crystal  space group  case  method  remark  result  expt.
rhombohedral KAl2TaO6  R-3  -  M06-HF  -  calculated smallest direct gap 13.03 eV  -
Eu3Mg4Y  P4/mmm  -  PBEsol  -  density of states within about 0.2 eV of the Fermi level 1.546 states/eV per atom; spin polarisation near the Fermi level 50.80 %; shear modulus (Hill average) 17.67 GPa; Young's modulus (Hill average) 44.00 GPa; elastic constant C11 37.39 GPa; elastic constant C12 24.71 GPa  -
trigonal Ge2Bi2Te5  -  (0001) biaxial strain, ε = -0.8%  PBEsol  -  mean electron effective mass 0.13 m_e  -
copper(II) aluminate spinel  -  -1% [001] uniaxial strain  PBEsol  -  net magnetic moment 0.14 μB/atom  -
orthorhombic ordered Zr0.75Hf0.25O2  Pmm2  under +3% shear between [100] and [010]  PBEsol  -  mean distance to the nearest neighbour 2.069 Å; shortest distance from Hf to its first shell of neighbours 2.061 Å; longest distance from Hf to its first shell of neighbours 2.061 Å  -
monoclinic C18H8N4O2  C2/m  +2% [100] uniaxial strain  r2SCAN+D3(BJ)-ATM  -  calculated smallest direct gap 1.774 eV  -
MgLu3Rh3Zn2  Amm2  on the lattice of MgY3Rh3Zn2  r2SCAN  -  mean distance to the nearest neighbour 2.723 Å; mean distance from the Lu site to its 11 nearest neighbours 3.073 Å  -
GaAl4N2P3  I-4m2  -  PBEsol  -  volume 15.7 Å³/atom  -
tetragonal Cs2SnBr4I2  I4/mmm  -  PBEsol  -  shear modulus (Hill average) 5.63 GPa; Young's modulus (Hill average) 14.43 GPa; elastic constant C11 18.63 GPa; elastic constant C12 5.47 GPa; elastic constant C13 9.00 GPa  -
tetragonal ordered Mg0.5Cd0.5Te0.5Se0.5  P4/mmm  -  PBEsol+D3(BJ)  -  density of states within about 0.2 eV of the Fermi level 0.152 states/eV per atom; mean Fermi velocity 4.310 10⁵ m/s  -
tetragonal Rb2TlCl5  I4mm  -  TM  -  formation energy -1.47 eV/atom  -
triclinic C3H20Cl2N2O5Pt  P-1  pressurized to 0.5 GPa  HSE06+D3(BJ)  -  calculated band gap 3.76 eV  -
orthorhombic ordered In0.75Ga0.25As  Amm2  (001) biaxial strain, ε = +4.5%  vdW-DF3-opt1  -  energy relative to the unstrained cell 29.61 meV/atom; mean in-plane stress, positive in tension 3.634 GPa  -
hexagonal BaAgP  P63/mmc  -  optPBE-vdW  -  volume 26.7 Å³/atom  volume = 25.76 Å³/atom (diffraction)
tetragonal Ta5Te2  I4/mmm  -  r2SCAN+rVV10  doubtful: it includes the strain energy of another functional's geometry  formation energy -0.21 eV/atom  -
monoclinic Rh6AgCu  C2/m  -  HSE06  -  calculated band gap 0.00 eV  -